Compound	Space group	System	experiment	Method	Remark	net magnetic moment μ [μB/atom]
AlMnLa2O6	P4/mmm	P = 4 GPa	-	GGA-PBEsol	-	0.33
half-Heusler BiPtDy	-	-0.5% isotropic strain within the (001) plane	-	GGA-PBE	doubtful: the cells may be in different spin or electronic states, so their differences needn't come from the stated change	1.59
VTiO4	Cmmm	-0.5% isotropic strain within the (010) plane	-	PBEsol+U	-	0.17
WVO4	Cmmm	on the lattice of TiVO4	-	GGA-PBE	-	0.37
MoFe6O12	P1	-	-	PBE+U	-	0.00
VTiMn2O6	P-1	-	-	PBE+U	-	0.00
ThCr2Si2-type Co2BaAs2	-	AFM stacking of FM (001) layers	-	DFT-LDA	-	0.00
Co2SiGe	P4/mmm	-2% uniaxial strain along [110]	-	DFT-LDA	-	0.20
MnCaCO4	Ccc2	-	-	PBE+U	-	0.00
TlVO2F2	P21	-	-	r²SCAN	-	0.00
LuMnHg2	P4/mmm	+2% biaxial strain in the (100) plane, other dimensions held	-	GGA-PBEsol	-	0.00
spinel nickel germanate	-	+0.75% isotropic strain within the (001) plane	-	DFT-LDA	-	0.57
WFeCu2Sb2	P4mm	+4.5% uniaxial strain along [110]	-	GGA-PBE	-	0.00
VWS2Se2	P3m1	-	-	optB88-vdW	-	0.13
Mn2CsB2	I4/mmm	-	-	GGA-PBE	-	0.76
neodymium oxybromide (NdOBr)	Cmme	+0.75% uniaxial strain parallel to [100]	-	GGA-PBEsol	-	0.00
CoSc2SiN4	P-6m2	-	-	GGA-PBE	-	0.14
CoFeNi	I4mm	-	Fe0.333Co0.333Ni0.333 (alloy, Fm-3m): saturation moment per atom 1.702 μB (5 K, SQUID magnetometry)	GGA-PBE	-	1.65
Fe2BSb	P21	+2.25% isotropic strain within the (001) plane	-	RPBE	-	0.92
VGaS2Se2	P-4m2	-4.5% biaxial (001) strain at constant perpendicular cell length	-	DFT-LDA	-	0.16
L12 Pt3Mn	Pm-3m	-	saturation moment per atom 1.03 μB (Cu3Au type, 77 K)	DFT-LDA	-	1.02
In2CuO4	Fd-3m	-	-	r²SCAN	-	0.14
Fe3Co6GeSi2	P-3m1	-	-	GGA-PBE	-	1.38
nickel orthotellurate (Ni3TeO6)	R3	-1% isotropic strain within the (0001) plane	-	r²SCAN	-	0.20
L12 PtFe3	-	P = 6 GPa	PtFe3 (Cu3Au (L1_2) type, ordered, Pm-3m) at ambient pressure: saturation moment per atom 2.2 μB (extrapolated to 0 K, magnetization)	r²SCAN	-	2.30
Fe4NiMgO8	R3m	-1.6% isotropic strain within the (0001) plane	Fe4NiMgO8 (alloy, Fd-3m): saturation moment per atom 0.2132 μB (nanostructure, 5 K, SQUID saturation magnetization)	LAK	not the ground state	1.57
Cr4AlCuS8	F-43m	P = 3 GPa	-	GGA-PBEsol	-	0.85
Li4Fe5Sb3O16	P1	-	-	r²SCAN	-	0.18
ReZnSr2O6	Fm-3m	-	-	GGA-PBE	-	0.10
manganese sulfide (MnS)	Cmc21	+1.5% uniaxial strain parallel to [100]	-	GGA-PBEsol	-	0.00
FeSrCO2	P4/mmm	-	-	GGA-PBEsol	-	0.34
fcc cobalt	-	-	saturation moment per atom 1.7 μB (fcc, bulk phase value)	GGA-PBE	-	1.59